First-principles data

Formula & Symmetry & System & Functional & Theoretical minimum direct energy gap [eV] & experimental value \\
\hline
NbTaY$_{2}$O$_{8}$ & P2, no. 3 & - & r2SCAN & 4.267 & - \\
cubic perovskite calcium stannate & - & - & WC & 2.261 & - \\
Cs$_{3}$RbBrICl$_{2}$ & P4/mmm, no. 123 & - & PBEsol & 4.137 & - \\
zinc-blende ZnSe & F-43m & - & GLLB-SC & 2.092 & band gap = 2.7 eV (zincblende, 298 K) \\
LaZnSbO & P4/nmm & - & r2SCAN & 0.203 & - \\
YGaAl2N4 & P-42m & on the lattice of InGaAl2N4 & HSE06 & 4.104 & - \\
Rb$_{5}$Cs$_{3}$O$_{4}$ & Cm, no. 8 & Cm configuration, 42% heteroatomic pairs & r2SCAN & 0.813 & - \\
Al$_{2}$GaInN$_{4}$ & P-42m, no. 111 & - & WC & 1.905 & - \\
Ba2CaWO6 & I4/m & - & PBE0@PBE & 5.512 & band gap = 3.6 eV (powder, diffuse reflectance) \\
Ga$_{5}$P$_{2}$As$_{3}$ & Imm2, no. 44 & - & r2SCAN & 1.403 & GaAs0.6P0.4 (alloy, F-43m): band gap = 1.91 eV (300 K) \\
ReO3-type tungsten(VI) oxide & - & - & PBE & 1.651 & WO3 (P21/c): smallest direct gap = 3.5 eV (direct optical gap, photoelectrochemical) \\
PbB$_{2}$SnO$_{6}$ & R-3, no. 148 & - & HSE06@PBE & 5.482 & - \\
sodium yttrium fluoride & R-3m, no. 166 & - & LDA & 6.808 & - \\
Sn$_{2}$GeSi & P-4m2, no. 115 & at 1.5 GPa & HSE06 & 0.846 & - \\
Al2PAs & R3m & -3.6% biaxial strain in the (11-20) plane, other dimensions held & r2SCAN & 2.398 & - \\
KBr$_{2}$Cl & P4/mmm, no. 123 & - & HSE06@PBE & 2.805 & - \\
Ga$_{3}$PAs$_{2}$ & P3m1, no. 156 & - & PBE & 0.479 & - \\
Mg$_{2}$SrN$_{2}$ & P-3m1, no. 164 & (0001)-plane biaxial strain: -2.4% & GW (G0W0 from PBE) & 2.664 & - \\
Ga$_{3}$AlP$_{4}$ & P-43m, no. 215 & (001)-plane biaxial strain: +2.4% & PBE & 1.382 & - \\
fluorite-type tin dioxide & Fm-3m, no. 225 & - & HSE06 & 3.089 & SnO2 (P42/mnm): band gap = 3.54 eV \\
AlGaO$_{3}$ & Cm, no. 8 & (100)-plane biaxial strain: -1.6% & PBE0@PBE & 6.012 & AlGaO3 (alloy, R-3c): band gap = 6.45 eV (film, XPS energy-loss onset) \\
Ga2SeS & - & sheet, +1% uniaxial strain along a shortest lattice vector & HSE06 & 2.954 & - \\
GaInSeTe & - & two-dimensional structure & HSE06 & 1.153 & - \\
MoSe2 & - & sheet & r2SCAN & 1.513 & - \\